Compound; Symmetry; Method; Remark; Average volume per atom [Å3/atom]; experiment
NdNi2Sb2; P4/nmm; PET-OMat-S (machine-learned potential); -; 20.0; -
NaHoS2; R-3m; PET-OMat-S (machine-learned potential); not the ground state; 22.7; volume 22.39 Å³/atom (293 K, diffraction)